O8Se3Te (Pm, monoclinic), +1% uniaxial strain along [010] | LDA | calculated smallest direct gap: 3.426 eV
pentaerythritol (C5H12O4) | DSH | calculated smallest direct gap: 9.562 eV
C6H5FN2 (P-1), at 3 GPa | r²SCANh | calculated smallest direct gap: 4.292 eV
Cl6Ge2Pb (C2/m, monoclinic) | HSE06 | calculated smallest direct gap: 3.812 eV
C (Ia-3) | HSE06@PBE | calculated smallest direct gap: 3.636 eV; vs lab value: C (Fd-3m): smallest direct gap = 7.06 eV (extrapolated to 0 K, by spectroscopic ellipsometry, on type IIa diamond, or 7.14 eV by another analysis of the spectra)
CsPbInCl6 (cesium lead indium chloride) (P312, trigonal), +1.5% biaxial strain in the (0001) plane, other dimensions held | DSH | calculated smallest direct gap: 6.722 eV
Li8O16Se3Te (P2, monoclinic) | LDA | calculated smallest direct gap: 2.355 eV
AlBiSSi (P3m1, trigonal) | mBEEF | calculated smallest direct gap: 0.713 eV
HgMg6S2Te8Zn3 (Cm, monoclinic), +2% biaxial strain in the (100) plane | HSE06 | calculated smallest direct gap: 1.749 eV | energy relative to the unstrained cell: 3.512 meV/atom | mean in-plane stress, positive in tension: 0.888 GPa
NaVN2 (sodium vanadium nitride) (Fd-3m, cubic) | PBEsol | calculated smallest direct gap: 0.599 eV
C2N2O6S2 (C2/c), at 4.5 GPa | HISS | calculated smallest direct gap: 6.024 eV
LiTlTiF6 (lithium thallium titanium fluoride) (P312, trigonal) | DD-r²SCANH | calculated smallest direct gap: 7.397 eV